MoPt<sub>2</sub>, (001) slab, thickness ≈ 12 Å, Ag substituted for the outermost Pt; SCAN; calculated energy gap: 0.0 eV
TiO<sub>2</sub> (titanium dioxide) [No. 154]; GLLB-SC; calculated energy gap: 5.9 eV [experiment: TiO2 (phase not stated): band gap 3.2 eV]
InP (indium phosphide), (110) slab, thickness ≈ 13 Å, Sb substituted for the outermost P; HSE06@PBE; calculated energy gap: 0.9 eV
Si<sub>6</sub>SnGe<sub>5</sub> [No. 157]; r2SCANh; calculated energy gap: 1.1 eV
(0001)-oriented SnGe surface [No. 187], 7.0 Å layer with hydrogen surface passivation; DFT-PBE (remark: doubtful: so small a gap may close between the k-points); calculated energy gap: 0.0 eV
InAl3 [P63/mmc], (0001) surface, 12.8 Å film; DFT (r2SCAN); calculated energy gap: 0.0 eV
SnSSe [C2/m], sheet, 2 layers; DFT (LDA); calculated energy gap: 0.7 eV [experiment: SnSSe (alloy, P-3m1): band gap 1.59 eV (nanostructure, diffuse reflectance)]
Fe<sub>6</sub>SnGe<sub>2</sub>Si<sub>3</sub> [No. 156]; DFT-PBEsol; calculated energy gap: 0.0 eV
(100)-oriented θ-alumina surface [No. 12], film 17.2 angstroms in thickness; DFT-PBEsol; calculated energy gap: 4.3 eV [experiment: bulk Al2O3 (θ, C2/m): band gap 7.4 eV]
AlGa<sub>3</sub>BAs<sub>5</sub> [No. 160]; DFT-PBEsol; calculated energy gap: 0.0 eV
zinc-blende CdTe [F-43m], (110) surface, 9.3 Å film; HSE06@PBE; calculated energy gap: 2.0 eV [experiment: bulk CdTe (sphalerite, F-43m): band gap 1.5 eV (at Γ)]
In<sub>2</sub>TeSe [No. 160], two-dimensional crystal, number of layers: 1; HSE06@PBE; calculated energy gap: 1.8 eV
SnGeSe2 [Cmc21], (110) surface, 8.3 Å film; DFT (LDA); calculated energy gap: 0.8 eV
RbBiO<sub>2</sub> [No. 15]; AM05; calculated energy gap: 2.2 eV
hexagonal Gd2O3 [P-3m1], (0001) surface, 5.8 Å film; DFT (r2SCAN); calculated energy gap: 3.9 eV [experiment: bulk Gd2O3 (bixbyite, Ia-3): band gap 5.3 eV]
CdIn2Se4 [Aem2]; HSE06@PBE; calculated energy gap: 1.5 eV [experiment: CdIn2Se4 (phase not stated): band gap 1.55 eV (298 K)]
(11-20)-oriented AlBN<sub>2</sub> surface [No. 156], film 4.3 angstroms in thickness; DFT (r2SCAN); calculated energy gap: 2.4 eV
MnBiSbTe4 [R3m], sheet, 2 layers; DFT (LDA); calculated energy gap: 0.4 eV
Fe<sub>3</sub>Ni<sub>2</sub> [No. 166]; WC; calculated energy gap: 0.0 eV
(11-20)-oriented ScInO<sub>3</sub> surface [No. 161], film 5.4 angstroms in thickness; vdW-DF-cx; calculated energy gap: 2.3 eV
ScGa2AlN4 [P3m1]; DFT (r2SCAN); calculated energy gap: 3.0 eV
TaNb<sub>2</sub>AsP<sub>2</sub> [No. 8]; DFT-PBEsol; calculated energy gap: 0.0 eV
Ta<sub>2</sub>NbP<sub>3</sub> [No. 38]; DFT-PBE; calculated energy gap: 0.0 eV
(100)-oriented BaCdPF surface [No. 129], film 13.1 angstroms in thickness; PBE+D3(BJ); calculated energy gap: 1.1 eV
(001)-oriented FePdSi<sub>2</sub> surface [No. 4], film 18.7 angstroms in thickness; DFT (r2SCAN) (remark: doubtful); calculated energy gap: 0.0 eV
InGaAs<sub>2</sub>, (100) slab, t<sub>film</sub> ≈ 12 Å, surface ∥ parent {11-20}_hex, Sb replacing the outermost As; DFT (r2SCAN); calculated energy gap: 1.3 eV
Al<sub>5</sub>GaP<sub>6</sub> [No. 157]; HSE06+D3(BJ); calculated energy gap: 2.5 eV
β-gallium selenide [No. 194]; hybrid DFT (HSE06); calculated energy gap: 1.7 eV [experiment: band gap 2.0 eV]
(11-20)-oriented In<sub>2</sub>PAs surface [No. 156], film 6.3 angstroms in thickness; HSE06@PBE; calculated energy gap: 1.7 eV
(111)-oriented face-centered cubic gold surface, film 7.1 angstroms in thickness; revPBE; calculated energy gap: 0.0 eV [experiment: bulk Au (Fm-3m): band gap 0 eV (a metal, no gap)]
orthorhombic platinum silicide; PBE+rVV10L; calculated energy gap: 0.0 eV [experiment: band gap 0 eV (B31, a metal, no gap)]
HfSn<sub>3</sub>Te<sub>6</sub>S<sub>2</sub>, two-dimensional crystal; optB88-vdW; calculated energy gap: 0.0 eV